According to r²SCAN+rVV10, BaZnSb2 in P4/nmm has an E_f of -0.75 eV per atom.
At the r²SCANh level, BaZn2O3 in Immm shows a mean atomic volume of 13.2 Å³ per atom.
At the DFT (r2SCAN) level, tetragonal Ni3P shows an equilibrium crystal shape (ECS) elongation of 1.18, a flatness of the Wulff polyhedron of 1, a dominant facet family's share of the equilibrium crystal shape (ECS) area of 52 %, a Wulff-shape surface energy Σγ_hkl A_hkl/ΣA_hkl of 1.667 J/m², an energy of formation of a 5 nm nanocrystal of -0.293 eV per atom and an ECS sphericity of 0.92.
At the DFT (r2SCAN) level, GaLiZn2 in No. 225 shows a calculated bandgap energy of 0.00 eV.
According to RPBE, antiperovskite Ca3PbO in Pm-3m (remark: +3.58 eV on another face) has a carbon adsorption energy calculated with the RPBE functional of 3.85 eV.
According to DFT (r2SCAN), Mg7NbO16 in No. 146 has a G-modulus of 76 GPa and a Young's modulus E of 192 GPa.
At the DFT (r2SCAN) level, a neutral missing N atom (VN) in Be2MgN2 in No. 164 shows a net magnetic moment of the vacancy supercell relative to the pristine supercell of 1 Bohr magnetons.
At the DFT-PBEsol level, C2Cr4GaOs in No. 187 shows an E_f of -0.16 eV per atom.
According to DFT (r2SCAN), B2ErInO6 in No. 148 has a mean atomic volume of 11.0 Å³ per atom.
At the DFT (r2SCAN) level, a (010)-oriented In3Mg13 surface in No. 38 shows a surface energy per unit area of 0.55 J/m².
At the a hybrid's calculation of manganese's light (HSE06 ΔSCF on r²SCAN+U's structure, scaled to measurement) level, ZnBeGe2N4 in I-4 shows a Mn²⁺ emission energy of 2.016 eV.
At the r²SCANh level, Hg7Mg8PbS32Zn16 in No. 111 shows a net magnetization of 0.00 μB/atom.
According to DFT (r2SCAN), AsCd2Ge2P3 in No. 5 has a mass density of 4.83 g cm⁻³, an E_compound − E_competing phases of 3 meV/atom and an E_coh of 3.03 eV per atom.
According to RPBE, a (0001)-oriented CdI2-type PdTe2 surface has an oxygen adsorption energy calculated with the RPBE functional of 1.92 eV, an E_ads of CO (RPBE) of -0.01 eV and an energy of adsorption of O minus that of CO using the Hammer–Hansen–Nørskov revised PBE (RPBE) functional of 1.927 eV.
At the DFT (r2SCAN) level, C16CuO48Ti7 in No. 2 shows a G-modulus of 28 GPa and a Young's modulus E of 67 GPa.
At the hybrid DFT (HSE06) level, BaAgSF in P4/nmm shows a calculated smallest direct band-gap energy Eg,dir of 2.52 eV and a bandgap calculated with spin–orbit coupling (SOC) of 2.51 eV.
According to DFT (LDA), CoSi15Zr48 in No. 1 has a G-modulus of 54 GPa and a Young's modulus E of 141 GPa.
According to r²SCAN+rVV10, the (010) surface of CsZnInSe3 in Cmcm has a surface energy per unit area of 0.33 J/m².
According to r²SCAN+U+rVV10, spinel CoGa2O4 has a mean atomic volume of 10.3 Å³ per atom.
According to r²SCAN+rVV10, normal spinel Al2MgO4 has a G-modulus of 107 GPa and a Young's modulus E of 272 GPa. Experimentally, it has a shear modulus of 110 GPa (spinel, 298 K) and a Young's modulus of 250 GPa (ceramic).
At the r²SCAN+U level, CrKO7V2 in No. 13 (remark: the magnetic order is undecided) shows a net magnetization of 0.27 μB/atom.
According to DFT (r2SCAN), HfMnSb2 in No. 164 has a calculated bandgap energy of 0.00 eV.
At the DFT (r2SCAN) level, CoCu3Zr4 in No. 123 (remark: the magnetic order is undecided) shows a highest magnetic moment on any atom of 1.54 Bohr magnetons, a saturation magnetization of 0.18 T and an absolute DOS spin polarization at EF of 11 %.
According to DFT (r2SCAN), a (114)-oriented Ca8HfO24Ti7 surface in No. 87 has a surface energy per unit area of 1.28 J/m².
According to DFT (r2SCAN), interstitial H in Sc3MnC3 in Cmcm has a net cell magnetic moment change ΔM for one added H atom of 1.42 Bohr magnetons.
At the r²SCAN+U level, dolerophanite (Cu2O5S) shows a bulk modulus K of 82 GPa.
According to HISS, rocksalt NY in No. 225 has a calculated HISS band gap of 1.63 eV and a calculated Eg^dir − Eg (HISS) of 0.50 eV. Measurements on it find a band gap of 1.5 eV.
At the DFT (r2SCAN) level, a (310)-oriented antiperovskite CSc3Sn surface shows a surface energy per unit area of 1.70 J/m².
At the hybrid DFT (HSE06) level, In4AsP3 in Amm2 shows a calculated smallest direct band-gap energy Eg,dir of 1.04 eV and a bandgap calculated with spin–orbit coupling (SOC) of 0.98 eV.
At the HSEsol level, Br16Ca5HgPb2 in No. 8 shows a mean atomic volume of 34.5 Å³ per atom.
At the r²SCAN+rVV10 level, interstitial F in In4As3P in Pmm2 shows a ΔV_rel(F_i) of 2.2 Å^3 and a net cell magnetic moment change ΔM for one added F atom of 0.00 Bohr magnetons.
At the DFT (r2SCAN) level, a (112)-oriented Al5Ti3 surface in No. 47 shows a r2SCAN-calculated adsorption energy E_ads for CO of -2.108 eV.